With DFT (r2SCAN), we obtain for La2Pb2SO3Cl2 (Pm) (remark: doubtful) a harmonic mean of the directional hole effective masses of 4.567 m₀. With DFT (PBEsol), we obtain for GeGa2O4 (Ama2) (-1% biaxial strain in the (010) plane) a volume of 14.4 Å^3/atom. With DFT (PBEsol), we obtain for Ti7MnGe4 (C2/m, monoclinic) ((001)-plane biaxial strain: -0.8%) a density of states N(E) averaged over approximately EF ± 0.4 eV of 0.714 states/eV per atom, an E_strain of 2.137 meV/atom and a half-trace of the in-plane stress tensor (compression negative) of -2.969 GPa. With DFT (PBEsol), we obtain for GaScAl2N4 (Cm, monoclinic) an E_f of -1.17 eV atom⁻¹. With DFT (r2SCAN), we obtain for GaAlNAs (P3m1, trigonal) (external pressure of 9 GPa) (remark: doubtful) a bulk resistivity × MFP, c direction of 96.16 10⁻¹⁶ Ω m². With WC, we obtain for NaZnAs (P4/nmm, tetragonal) a calculated minimum direct energy gap of 0.408 eV. With rVV10, we obtain for ZrTi2S3H3Br3 (Cm, monoclinic) an average electron effective mass of 1.40 m₀. Calculations on SbSeO (I4/mmm, tetragonal) (in the BiSeO lattice) with hybrid DFT (HSE06) (remark: without LO-TO splitting) yield a top zone-centre optical mode of 371 cm-1. Calculations on TaO (R-3m, rhombohedral) (external pressure of 8 GPa) with HISS (remark: without LO-TO splitting) yield a top zone-centre optical mode of 447 cm-1. With Stillinger-Weber (force field), we obtain for Hg3SeTe2 (Pmm2, orthorhombic) a volume of 31.8 Å^3/atom. With DFT (LDA), we obtain for Ta2MoPt (Fm-3m, cubic) an E_f of -0.26 eV atom⁻¹. Calculations on MoSnSSe3 (P3m1, trigonal) with rVV10 yield a volumetric mass density of 5.795 g/cc, a mean distance to the closest neighbouring atom of 2.649 Å, a lattice parameter a of 3.536 Å, a unit-cell edge length c of 12.80 Å and an avg. NN distance at the Mo site (6 neighbors) of 2.568 Å. Calculations on SrCaSc2P2O2 (Pm) with DFT (LDA) yield a harmonic mean of the directional hole effective masses of 0.512 m₀. With DFT (r2SCAN), we obtain for VPd2Al (Fm-3m, cubic) (in the VNi2Al lattice) (remark: without LO-TO splitting) a top zone-centre optical mode of 382 cm-1. Calculations on B5N3PAs (Imm2) (+1.5% shear strain between [001] and [100]) with hybrid DFT (HSE06) yield a calculated bandgap of 1.20 eV. Calculations on rucklidgeite (PbBi2Te4) with sX-LDA yield a calculated bandgap of 0.78 eV. In the lab, PbBi2Te4 (R-3m) shows a band gap of 0.23 eV (an indirect gap, at 17 K, by angle-resolved photoemission, on a single crystal). With HSE12, we obtain for ordered Sn0.125Si0.875C (F-43m, cubic) a calculated minimum direct energy gap of 2.505 eV. With hybrid DFT (HSE06), we obtain for Hf4AgCu (P4/mmm) (remark: without LO-TO splitting) a top zone-centre optical mode of 164 cm-1. Calculations on LiLaSTe (P3m1) with HISS yield a lowest zone-centre optic mode frequency (negative when imaginary) of 87.65 cm-1. With DFT (PBEsol), we obtain for V6CuAg3 (Amm2, orthorhombic) a bulk modulus K of 164 GPa. With DFT (r2SCAN), we obtain for ordered MgS0.25Te0.75 (Cm, monoclinic) (remark: without LO-TO splitting) a top zone-centre optical mode of 326 cm-1. Calculations on C (R-3m, rhombohedral) ([0001] axis strained by +3.6%, remaining dimensions unchanged) with SCAN+rVV10 yield an E_strain of 1.067 meV/atom and an axial stress under uniaxial loading (tensile positive) of 1.193 GPa. With hybrid DFT (HSE06), we obtain for Na2MgPbSe4 (I-4, tetragonal) (external pressure of 1 GPa) (remark: without LO-TO splitting) a top zone-centre optical mode of 309 cm-1. With DFT (LDA), we obtain for TiMoCu (P4/nmm, tetragonal) ((100)-plane biaxial strain: -1.5%) a density of states N(E) averaged over approximately EF ± 0.2 eV of 0.534 states/eV per atom.